PBE0 predicts that GaZn2LiSe4 (I-42m) has a calculated width of the largest electronic gap close to EF of 3.346 eV and a calculated ε(lowest unoccupied) − ε(highest occupied) of 3.346 eV.
Measurements on SnO2 (P42/mnm) find a band gap of 3.7 eV (n-type). evGW0@r2SCAN predicts that cassiterite (tin dioxide) has a calculated width of the largest electronic gap close to EF of 3.243 eV and a calculated ε(lowest unoccupied) − ε(highest occupied) of 3.243 eV.
DFT-HSE06 predicts that a Zn atom occupying an Ag lattice site (Zn_Ag) in HgAg2Se2 (P-1) (substitution level 1/14) has a calculated width of the largest electronic gap close to EF of 1.021 eV and a calculated ε(lowest unoccupied) − ε(highest occupied) of 0.000 eV.
HSEsol predicts that a neutral Cs vacancy (site 1 of 2) in CsFeF4 (P4/nmm) (24-atom cell) (remark: not the ground state) has a calculated width of the largest electronic gap close to EF of 2.577 eV, a calculated ε(lowest unoccupied) − ε(highest occupied) of 0.000 eV, a cell spin magnetic moment of 19 Bohr magnetons and a maximum local spin moment of 4.230 Bohr magnetons.
LC-ωPBE gives a neutral Li interstitial defect (Li_i) in FeSO4 (iron(II) sulfate) (Pnma) (48-atom supercell) (remark: doubtful) a calculated width of the largest electronic gap close to EF of 4.444 eV.
HSE12 predicts that BiZn2SbO6 (R-3) has a calculated width of the largest electronic gap close to EF of 3.953 eV and a calculated ε(lowest unoccupied) − ε(highest occupied) of 3.953 eV.
PBE0 gives a S atom occupying a Te lattice site (S_Te) (3-fold site) in FeRuTe4 (P2/m) (substitution level 1/16) a calculated width of the largest electronic gap close to EF of 1.874 eV and a calculated ε(lowest unoccupied) − ε(highest occupied) of 1.874 eV.
SCAN0 gives CdZnSeTe (I212121) a calculated width of the largest electronic gap close to EF of 2.519 eV and a calculated ε(lowest unoccupied) − ε(highest occupied) of 2.519 eV.
SCAN predicts that Sn substituting for In (next to 2 As and 2 P) in InGa3P2As2 (Pmm2) (1 in 4) has a calculated width of the largest electronic gap close to EF of 0.796 eV and a calculated ε(lowest unoccupied) − ε(highest occupied) of 0.000 eV.
DFT-HSE06 predicts that Ga8P3As5 (Cm) has a calculated width of the largest electronic gap close to EF of 1.857 eV and a calculated ε(lowest unoccupied) − ε(highest occupied) of 1.857 eV.
DFT-PBEsol gives a neutral vacant S site (Va_S) (site 3 of 3) in Zn5CdS3Se3 (R3) (24-atom supercell) a calculated width of the largest electronic gap close to EF of 1.167 eV and a calculated ε(lowest unoccupied) − ε(highest occupied) of 1.167 eV.
TM gives a Cl atom occupying a Se lattice site (Cl_Se) (next to 2 Ac, 3 Rb and 1 Y) in YAcRb2Se4 (P2/m) (substitution level 1/16) a calculated width of the largest electronic gap close to EF of 2.220 eV and a calculated ε(lowest unoccupied) − ε(highest occupied) of 0.000 eV.
In the lab, undoped PtS2 (P-3m1) shows a band gap of 0.95 eV. DFT (LDA) gives B substituting for Pt in 1T-PtS2 (P-3m1) (1 in 9) a calculated width of the largest electronic gap close to EF of 0.247 eV and a calculated ε(lowest unoccupied) − ε(highest occupied) of 0.000 eV.
AM05 gives a neutral vacant Se site (Va_Se) (site 1 of 2) in Pb6S2Se3Te (P-3m1) (48-atom supercell) a calculated width of the largest electronic gap close to EF of 0.271 eV and a calculated ε(lowest unoccupied) − ε(highest occupied) of 0.271 eV.
DD-RSH-CAM gives a P atom occupying a Sb lattice site (P_Sb) (next to 2 Al and 2 Ga) in AlGa5As4Sb2 (Pmm2) (12.5% P-doped) (remark: doubtful: the k-mesh, or the interpolation on it, may be too coarse) a calculated width of the largest electronic gap close to EF of 1.031 eV and a calculated ε(lowest unoccupied) − ε(highest occupied) of 1.031 eV.
DFT (LDA) predicts that a neutral vacant Y site (Va_Y) in AgYS2 (P-42_1m) (32-atom supercell) has a calculated width of the largest electronic gap close to EF of 1.342 eV and a calculated ε(lowest unoccupied) − ε(highest occupied) of 0.000 eV.
TASK predicts that a neutral S interstitial in SrLaAgS2Te (Cmcm) (36-atom cell) has a calculated width of the largest electronic gap close to EF of 2.164 eV and a calculated ε(lowest unoccupied) − ε(highest occupied) of 2.164 eV.
Experiment gives In0.75Ga0.25P (P63mc) a band gap of 1.6 eV (nanostructure, 10 K, photoluminescence assigned to band-to-band emission). HSEsol predicts that In3GaP4 (Pmm2) has a calculated width of the largest electronic gap close to EF of 1.443 eV and a calculated ε(lowest unoccupied) − ε(highest occupied) of 1.443 eV.
DFT-HSE06 gives Al2GaIn4As7 (Cm) a calculated width of the largest electronic gap close to EF of 1.060 eV and a calculated ε(lowest unoccupied) − ε(highest occupied) of 1.060 eV.
HLE17 gives a neutral O interstitial defect (O_i) in GaNbF6 (P312) (24-atom supercell) a calculated width of the largest electronic gap close to EF of 1.917 eV and a calculated ε(lowest unoccupied) − ε(highest occupied) of 1.917 eV.
HISS gives a substitutional Ru impurity (Ru_Ge) in diamond-cubic germanium (substitution level 1/54) a calculated width of the largest electronic gap close to EF of 1.069 eV and a calculated ε(lowest unoccupied) − ε(highest occupied) of 1.069 eV.
DFT-HSE06 gives Se substituting for O in MgAl2O4 spinel (Fd-3m) (12.5% Se) a calculated width of the largest electronic gap close to EF of 3.607 eV and a calculated ε(lowest unoccupied) − ε(highest occupied) of 3.607 eV.
PBE0 gives Cr3InMg2S8 (R-3m) (remark: not the ground state) a calculated width of the largest electronic gap close to EF of 2.946 eV, a calculated ε(lowest unoccupied) − ε(highest occupied) of 2.946 eV and a maximum local spin moment of 2.987 Bohr magnetons.
r2SCAN+rVV10 gives a neutral vacant Te site (Va_Te) (site 4 of 6) in HgCd6SeTe6 (R3m) (42-atom supercell) a calculated width of the largest electronic gap close to EF of 0.870 eV and a calculated ε(lowest unoccupied) − ε(highest occupied) of 0.870 eV.
HSE12s gives Cu2AgPS4 (Pmn2_1) a calculated width of the largest electronic gap close to EF of 2.654 eV and a calculated ε(lowest unoccupied) − ε(highest occupied) of 2.654 eV.
In experiments on undoped Mg2SiO4 (forsterite, olivine, Pnma), the band gap is 8.8 eV (approximate). DFT-HSE06 predicts that a Pb atom occupying a Mg lattice site (Pb_Mg) in γ-magnesium orthosilicate (substitution level 1/8) has a calculated width of the largest electronic gap close to EF of 3.075 eV and a calculated ε(lowest unoccupied) − ε(highest occupied) of 3.075 eV.
As measured, CuGaO2 (Pna21) has an optical gap of 1.47 eV (at an unstated temperature, by diffuse reflectance, on a powder). DFT-HSE06 gives Pb substituting for Ga in CuGaO2 (Pna21) (1 in 8) (remark: doubtful: the cell isn't fully relaxed) a calculated width of the largest electronic gap close to EF of 1.422 eV, a calculated ε(lowest unoccupied) − ε(highest occupied) of 1.422 eV, a cell spin magnetic moment of 1 Bohr magnetons and a maximum local spin moment of 0.701 Bohr magnetons.
Experiment gives undoped CdCu2SiS4 (Pmn21) a band gap of 2.52 eV (powder, UV/Vis/NIR diffuse reflectance). DFT-PBEsol gives a Ga atom occupying a Si lattice site (Ga_Si) in wurtzite-stannite CdCu2SiS4 (substitution level 1/4) a calculated width of the largest electronic gap close to EF of 1.095 eV and a calculated ε(lowest unoccupied) − ε(highest occupied) of 0.000 eV.
As measured, Ga4PAs3 (alloy, F-43m) has a band gap of 1.72 eV (film, photoluminescence). DFT-HSE06 gives Ga4PAs3 (Cm) a calculated width of the largest electronic gap close to EF of 1.686 eV and a calculated ε(lowest unoccupied) − ε(highest occupied) of 1.686 eV.
Experiment gives undoped Bi4Si3O12 (I-43d) an optical gap of 4.35 eV (single crystal, transmission cut-off wavelength). DFT-HSE06 predicts that an Au atom occupying a Bi lattice site (Au_Bi) in Bi4Si3O12 (bismuth orthosilicate) (I-43d) (substitution level 1/8) has a calculated width of the largest electronic gap close to EF of 2.830 eV and a calculated ε(lowest unoccupied) − ε(highest occupied) of 2.830 eV.
DD-r2SCANH predicts that AlPtMnTi (F-43m) has a calculated width of the largest electronic gap close to EF of 0.676 eV and a calculated ε(lowest unoccupied) − ε(highest occupied) of 0.676 eV.
DFT-r2SCAN predicts that a neutral vacant N site (Va_N) (4-fold site) in AlScN2 (Pmc2_1) (32-atom supercell) (remark: doubtful: the moment doesn't fit the electron count, so bands are partly filled on this k-mesh) has a calculated width of the largest electronic gap close to EF of 1.252 eV and a calculated ε(lowest unoccupied) − ε(highest occupied) of 0.000 eV.